fcc elemental silver, -1.5% biaxial strain in the (001) plane
functional: r2SCAN
ab-plane ρ × λ: 8.471 10⁻¹⁶ Ω m²
bulk resistivity × MFP, c direction: 8.377 10⁻¹⁶ Ω m²

wurtzite cadmium(II) telluride (P63mc)
functional: SCAN
mean atomic volume: 34.5 Å³/atom
observed: CdTe (F-43m): volume 34.01 Å³/atom (diffraction)

ordered Ge0.25Si0.75 (P3m1), -1.5% uniaxial strain along [0001], other dimensions held
functional: SCAN
directionally averaged hole effective mass (harmonic mean): 0.219 m₀
ΔE vs. the undeformed cell: 3.311 meV atom⁻¹
uniaxial tensile stress (negative in compression): -3.381 GPa

ruthenium nickel silicide (RuNiSi2) (P4/mmm)
functional: PET-OMat-S (machine-learned potential)
K0: 208 GPa

AlBPSb (P3m1), +1.6% uniaxial strain along [0001]
functional: PBEsol
mean atomic volume: 19.5 Å³/atom

C16 Zr2Fe
functional: PET-OMAD-S (machine-learned potential)
G_VRH: 24.99 GPa
Young's modulus (Voigt–Reuss–Hill average): 69.98 GPa
stiffness matrix element C11: 171.8 GPa
stiffness matrix element C12: 118.9 GPa
stiffness matrix element C13: 77.90 GPa
stiffness matrix element C33: 166.5 GPa

titanium tantalum vanadium carbide (TiTaVC2) (R3m)
functional: PBEsol
mean atomic volume: 11.3 Å³/atom

bcc barium metal, at 1.5 GPa
functional: r2SCAN
λe-ph: 0.280
mean free path le of conduction electrons at 300 K: 9.990 nm

Y2C (R-3m), -3% biaxial strain in the (0001) plane
functional: PBE
DOS within ~0.2 eV of EF: 0.836 states/eV per atom
average Fermi velocity: 2.438 10⁵ m/s
ΔE vs. the undeformed cell: 25.67 meV atom⁻¹
average in-plane stress (tensile positive): -6.054 GPa

GaBAs2 (P-4m2)
functional: PET-OMAD-S (machine-learned potential)
mean atomic volume: 17.8 Å³/atom

rutile SnO2 (P42/mnm), started as rutile
functional: rev-vdW-DF2
calculated direct gap Eg,dir: 0.382 eV
observed: band gap 3.5 eV (approximate)

K3As (tripotassium arsenide) (P63/mmc)
functional: PET-OMAD-S (machine-learned potential)
K0: 13 GPa

cubic boron monoarsenide (F-43m)
functional: PBEsol on HSE06 bands+SOC
300 K electron mobility averaged over x, y and z: 1351 cm² V⁻¹ s⁻¹
directionally averaged hole mobility at 300 K: 2168 cm² V⁻¹ s⁻¹

Li2O (Fm-3m), -2% biaxial strain in the (001) plane
functional: LDA
conduction-band effective mass: 0.49 m₀

delafossite copper(I) aluminate (R-3m), at 16 GPa
functional: PBEsol
calculated bandgap: 2.21 eV

Sr-Al compound SrAl2 (Fd-3m), on the lattice of SrRh2
functional: r2SCAN
λe-ph: 0.311
mean free path le of conduction electrons at 300 K: 11.61 nm

antifluorite Mg2Sn (Fm-3m), +1.5% biaxial strain in the (001) plane
functional: r2SCAN
mean atomic volume: 26.3 Å³/atom
observed: unstrained Mg2Sn (Fm-3m): volume 25.80 Å³/atom (diffraction)

gallium indium phosphide (GaIn2P3) (P3m1)
functional: r2SCAN
calculated direct gap Eg,dir: 0.996 eV

Ti-Cd compound Ti2Cd (I4/mmm)
functional: r2SCAN
remark: without LO-TO splitting
highest phonon wavenumber at q = 0 (without LO–TO splitting): 281 cm^-1

β-YDS
functional: PBEsol
K0: 145 GPa
observed: Y2Si2O7 (γ, P21/c): bulk modulus 112 GPa (ceramic)

NiCuAl3 (P3m1)
functional: PBEsol
lowest zone-centre optic mode frequency (negative when imaginary): 166.5 cm^-1
ρph(300 K) in the ab plane: 4.491 μΩ·cm
phonon-limited resistivity along the c axis at 300 K: 6.093 μΩ·cm
λe-ph: 0.146
mean free path le of conduction electrons at 300 K: 30.52 nm

rocksalt barium sulphide (Fm-3m), +0.75% biaxial strain in the (111) plane
functional: PBEsol
K0: 45 GPa
observed: unstrained BaS (Fm-3m): bulk modulus 55.6 GPa

wurtzite boron monophosphide (P63mc), +3% uniaxial strain along [0001]
functional: PBEsol on HSE06 bands+SOC
remark: doubtful
300 K electron mobility averaged over x, y and z: 3050 cm² V⁻¹ s⁻¹
μe along the stress axis at 300 K: 4133 cm² V⁻¹ s⁻¹
mean electron mobility transverse to the applied stress at 300 K: 2508 cm² V⁻¹ s⁻¹
directionally averaged hole mobility at 300 K: 1874 cm² V⁻¹ s⁻¹
hole mobility parallel to the applied stress at 300 K: 1452 cm² V⁻¹ s⁻¹
300 K mobility of holes averaged over directions perpendicular to the stress: 2086 cm² V⁻¹ s⁻¹
observed: unstrained BP (sphalerite, F-43m): hole mobility 70 cm²/(V s) (300 K, low-temperature form); unstrained BP (zincblende, F-43m): electron mobility 40 cm²/(V s) (300 K, approximate)

Hf3Ti (Pm-3m)
functional: PBEsol
K0: 110 GPa